First-principles data

| Compound | Symmetry | Case | experiment | Theory | Remark | Average volume per atom [Å3/atom] |
|---|---|---|---|---|---|---|
| AlAu₅Mn | #123 | - | - | HSE12 | - | 17.9 |
| C-type lutetium pyrosilicate | - | at 4.5 GPa | Lu2Si2O7 (C2/m) at ambient pressure: volume = 12.51 Å³/atom (293 K, diffraction) | HSE | - | 12.3 |
| Ti3FeRh2 | P4/mmm | - | - | GGA-PBEsol | - | 13.7 |
| MnRe2O8 | P-3m1 | +0.5% biaxial strain in the (0001) plane | - | rVV10 | not the ground state | 16.2 |
| C₁₀H₁₀O₂S₂ | #15 | - | volume = 10.54 Å³/atom (153 K, diffraction) | r²SCAN+D3(BJ) | - | 10.2 |
| monoclinic TaBiBa₂O₆ | - | +1.5% uniaxial strain along [001] | - | HSE | - | 15.8 |
| Al₂Cr₆O | #164 | - | - | GGA-PBEsol | - | 11.3 |
| GeHgS₂ | #156 | - | - | GGA-PBEsol | - | 22.3 |